Simulation summary

Calculations on intermetallic MnFe$_2$Al (#123) (on the lattice of MnFe2Ga) with HISS yield a calculated band-gap energy of 0.0 eV.

Calculations on C20H28S4 (P-1) with r2SCAN+D3(BJ) (remark: doubtful: the cell isn't fully relaxed) yield an atomic volume of 9 Å³/atom. When C20H28S4 (P-1) is measured, the volume is 9.83 Å³/atom (293 K, diffraction).

Calculations on Ga$_2$SSe$_2$ (#164) with TM (remark: doubtful: it includes the strain energy of another functional's geometry) yield a formation energy from the elements of -0.5 eV/atom.

Calculations on Mg$_8$TiSi$_3$S$_{16}$ (#6) with MACE-MPA-0+D3(BJ) (machine-learned potential) yield a formation energy from the elements of -1.3 eV/atom.

With DFT (LDA), we obtain for cubic germanium(II) telluride (#225) (at 4 GPa) a calculated band-gap energy of 0.0 eV. In the lab, GeTe (distorted rock salt, R3m) at ambient pressure shows a band gap of 0.6 eV.

With DFT-r2SCAN, we obtain for Mg2ScWO6 (R3) (R3 order with 100% unlike pairs) a cell parameter a of 5.183 Å, a lattice parameter c of 14.06 Å, a ρ of 5.687 g/cm³ and a mean nearest-neighbour distance of 1.995 Å.

With DFT-HSE06, we obtain for CeAuOS (#67) (+1.8% shear strain between [010] and [001]) (remark: doubtful: the run may have ended in a false, metastable or unconverged electronic or spin state) a maximum spin magnetic moment on a single atom of 0.933 Bohr magnetons.

With DFT-r2SCAN, we obtain for CdB$_2$Te$_4$ (#97) (on the lattice of PbB2Te4) a D(E) averaged from about 0.2 eV below to about 0.2 eV above E$_F$ of 0.106 states/eV per atom.

With r2SCAN+D3(BJ), we obtain for AsS$_2$ (#194) a D(E) averaged from about 0.2 eV below to about 0.2 eV above E$_F$ of 0.519 states/eV per atom and a relative total energy (C2/m phase taken as zero) of 401.6 meV atom⁻¹.

With DFT-PBEsol, we obtain for intermetallic Ti$_2$Co$_3$Zn (#164) a formation energy from the elements of -0.4 eV/atom.

Calculations on intermetallic HfRhIn$_5$ (#123) with r2SCAN-L yield a D(E) averaged from about 0.2 eV below to about 0.2 eV above E$_F$ of 0.411 states/eV per atom.

Calculations on SiSb (#160) with r2SCAN+rVV10 yield a bulk modulus K of 30 GPa.